DFT results

Within SevenNet-l3i5 (machine-learned potential), Mg2Cd2Se3Te [Pmm2, No. 25] is found to have a shear modulus (Hill average) of 14.78 GPa, a Young's modulus (Hill average) of 39.55 GPa, a Poisson's ratio (Hill average) of 0.338, a longitudinal speed of sound in a polycrystal of 3.702 km/s, a transverse speed of sound in a polycrystal of 1.831 km/s and an elastic Debye temperature of 196.8 K.
hexagonal Li3Sb [P63/mmc] was studied in GGA-PBEsol, where its shear modulus (Hill average) equals 24.52 GPa, its Young's modulus (Hill average) equals 56.77 GPa, its elastic constant C11 equals 72.87 GPa, its elastic constant C12 equals 14.43 GPa and its elastic constant C13 equals -0.13 GPa.
zincblende HgSe [F-43m, No. 216] was studied in GGA-PBE, where its shear modulus (Hill average) equals 13.68 GPa, its Young's modulus (Hill average) equals 37.01 GPa, its elastic constant C11 equals 51.41 GPa, its elastic constant C12 equals 37.03 GPa and its elastic constant C44 equals 21.02 GPa. In the lab, it shows a shear modulus of 14.8 GPa (isotropic average of measured elastic constants), a C11 of 62.2 GPa (ultrasonic wave velocities), a C12 of 43.1 GPa (at 300 K, by pulse-echo sound-velocity measurements) and a C44 of 22.7 GPa (zinc blende, 292 K, ultrasound).
Within SevenNet-0 (machine-learned potential), HfSiC2 [Cm, No. 8] is found to have a shear modulus (Hill average) of 64.91 GPa, a Young's modulus (Hill average) of 174.1 GPa, a Poisson's ratio (Hill average) of 0.341, a longitudinal speed of sound in a polycrystal of 5.905 km/s, a transverse speed of sound in a polycrystal of 2.901 km/s and an elastic Debye temperature of 418.9 K.
Within MACE-MPA-0 (machine-learned potential), Bi4O4TeSe [Cmmm] is found to have a shear modulus (Hill average) of 23.74 GPa, a Young's modulus (Hill average) of 65.23 GPa, a Poisson's ratio (Hill average) of 0.374, a longitudinal speed of sound in a polycrystal of 3.566 km/s, a transverse speed of sound in a polycrystal of 1.602 km/s and an elastic Debye temperature of 198.6 K.
Within SevenNet-l3i5 (machine-learned potential), Ba2TiZrO6 [P4/mmm] is found to have a shear modulus (Hill average) of 93.08 GPa, a Young's modulus (Hill average) of 232.5 GPa, an elastic constant C11 of 282.1 GPa, an elastic constant C12 of 90.41 GPa, an elastic constant C13 of 89.15 GPa and an elastic constant C33 of 286.2 GPa.
Within MACE-MPA-0 (machine-learned potential), Ti3Ta2Co4Cu [P4mm, No. 99] (remark: doubtful: it relaxed to a cell whose proportions differ from the given one's by over 8%) is found to have a shear modulus (Hill average) of 43.84 GPa, a Young's modulus (Hill average) of 121.1 GPa, an elastic constant C11 of 202.7 GPa, an elastic constant C12 of 135.2 GPa, an elastic constant C13 of 161.9 GPa and an elastic constant C33 of 232.8 GPa.
Sc2YAl3N6 [C2/m] was studied in PET-OMat-S (machine-learned potential), where its shear modulus (Hill average) equals 112.9 GPa, its Young's modulus (Hill average) equals 273.5 GPa, its Poisson's ratio (Hill average) equals 0.211, its longitudinal speed of sound in a polycrystal equals 8.440 km/s, its transverse speed of sound in a polycrystal equals 5.108 km/s and its elastic Debye temperature equals 755.9 K.
Cs2SnPbI6 [P4/mmm] was studied in GGA-PBEsol, where its shear modulus (Hill average) equals 7.97 GPa, its Young's modulus (Hill average) equals 20.83 GPa, its elastic constant C11 equals 28.53 GPa, its elastic constant C12 equals 20.71 GPa, its elastic constant C13 equals 4.60 GPa and its elastic constant C33 equals 44.18 GPa.
Ga2AlSb3 [P3m1, No. 156] was studied in PET-OMAD-S+D3(BJ) (machine-learned potential), where its shear modulus (Hill average) equals 26.81 GPa, its Young's modulus (Hill average) equals 69.02 GPa, its elastic constant C11 equals 96.17 GPa, its elastic constant C12 equals 36.31 GPa, its elastic constant C13 equals 29.86 GPa and its elastic constant C33 equals 102.0 GPa.
AgRu3 [Pm-3m, No. 221] was studied in PET-OMat-S (machine-learned potential), where its shear modulus (Hill average) equals 98.89 GPa, its Young's modulus (Hill average) equals 259.9 GPa, its elastic constant C11 equals 326.7 GPa, its elastic constant C12 equals 186.1 GPa, its elastic constant C44 equals 124.3 GPa and its Poisson's ratio (Hill average) equals 0.314.
Sb2STe2 [R3m, No. 160] was studied in PBEsol+D3(BJ), where its shear modulus (Hill average) equals 31.81 GPa, its Young's modulus (Hill average) equals 79.74 GPa, its elastic constant C11 equals 98.54 GPa, its elastic constant C12 equals 29.28 GPa and its elastic constant C13 equals 39.41 GPa.
Within PET-OMat-S (machine-learned potential), PtCoB2 [P21/m] is found to have a shear modulus (Hill average) of 60.41 GPa, a Young's modulus (Hill average) of 167.7 GPa, a Poisson's ratio (Hill average) of 0.388, a longitudinal speed of sound in a polycrystal of 5.211 km/s, a transverse speed of sound in a polycrystal of 2.228 km/s and an elastic Debye temperature of 355.2 K.
NbCl2Br2 [Cm, No. 8] was studied in PET-OMat-S+D3(BJ) (machine-learned potential), where its shear modulus (Hill average) equals 7.83 GPa and its Young's modulus (Hill average) equals 19.86 GPa.
Within GGA-PBEsol, GaAl2AsSb2 [P3m1, No. 156] is found to have a shear modulus (Hill average) of 32.52 GPa, a Young's modulus (Hill average) of 82.17 GPa, an elastic constant C11 of 106.7 GPa, an elastic constant C12 of 36.15 GPa and an elastic constant C13 of 30.40 GPa.
Within PET-OMat-S (machine-learned potential), Mg3ZnSSe3 [R3m] is found to have a shear modulus (Hill average) of 18.84 GPa, a Young's modulus (Hill average) of 50.15 GPa, an elastic constant C11 of 79.42 GPa, an elastic constant C12 of 38.09 GPa, an elastic constant C13 of 31.51 GPa and an elastic constant C33 of 83.72 GPa.
Within PET-OMat-S (machine-learned potential), Pb3Si3N8 [R3, No. 146] is found to have a shear modulus (Hill average) of 47.36 GPa, a Young's modulus (Hill average) of 126.9 GPa, an elastic constant C11 of 183.1 GPa, an elastic constant C12 of 79.98 GPa, an elastic constant C13 of 100.1 GPa and an elastic constant C33 of 301.3 GPa.
Within PET-OMat-S (machine-learned potential), MoAg [Cmmm] (remark: doubtful: it relaxed to a cell whose proportions differ from the given one's by over 8%) is found to have a shear modulus (Hill average) of 44.66 GPa, a Young's modulus (Hill average) of 122.7 GPa, a Poisson's ratio (Hill average) of 0.374, a longitudinal speed of sound in a polycrystal of 4.633 km/s, a transverse speed of sound in a polycrystal of 2.078 km/s and an elastic Debye temperature of 274.9 K.
Within PET-OMat-S+D3(BJ) (machine-learned potential), A-type Y2O3 [P-3m1, No. 164] is found to have a shear modulus (Hill average) of 47.40 GPa, a Young's modulus (Hill average) of 128.3 GPa, an elastic constant C11 of 252.8 GPa, an elastic constant C12 of 144.7 GPa, an elastic constant C13 of 100.7 GPa and an elastic constant C33 of 166.6 GPa. Experimentally, Y2O3 (Ia-3) has a shear modulus of 67 GPa. Experimentally, Y2O3 (cubic, Ia-3) has a Young's modulus of 179 GPa (ceramic).
CdHgZnSe3 [P3m1, No. 156] was studied in Stillinger-Weber (force field), where its shear modulus (Hill average) equals 25.53 GPa, its Young's modulus (Hill average) equals 66.69 GPa, its elastic constant C11 equals 100.7 GPa, its elastic constant C12 equals 42.28 GPa, its elastic constant C13 equals 35.83 GPa and its elastic constant C33 equals 89.10 GPa.
NaMgAs [P4/nmm, No. 129] was studied in PET-MAD-S 1.6 (machine-learned potential), where its shear modulus (Hill average) equals 24.55 GPa, its Young's modulus (Hill average) equals 60.36 GPa, its elastic constant C11 equals 87.74 GPa, its elastic constant C12 equals 4.83 GPa, its elastic constant C13 equals 18.56 GPa and its elastic constant C33 equals 74.95 GPa.
Within MACE-MPA-0 (machine-learned potential), Zr2CP [P4/mmm, No. 123] is found to have a shear modulus (Hill average) of 106.1 GPa, a Young's modulus (Hill average) of 258.9 GPa, an elastic constant C11 of 290.7 GPa, an elastic constant C12 of 129.3 GPa, an elastic constant C13 of 45.20 GPa and an elastic constant C33 of 369.1 GPa.
TiSnS2Se2 [P3m1, No. 156] was studied in PET-OMat-S+D3(BJ) (machine-learned potential), where its shear modulus (Hill average) equals 16.70 GPa, its Young's modulus (Hill average) equals 43.50 GPa, its elastic constant C11 equals 111.1 GPa, its elastic constant C12 equals 34.53 GPa, its elastic constant C13 equals 13.54 GPa and its elastic constant C33 equals 38.00 GPa.
Within EAM (force field), FeCoPt2 [Cmmm, No. 65] is found to have a shear modulus (Hill average) of 60.72 GPa, a Young's modulus (Hill average) of 167.1 GPa, a Poisson's ratio (Hill average) of 0.376, a longitudinal speed of sound in a polycrystal of 4.319 km/s, a transverse speed of sound in a polycrystal of 1.928 km/s and an elastic Debye temperature of 276.6 K.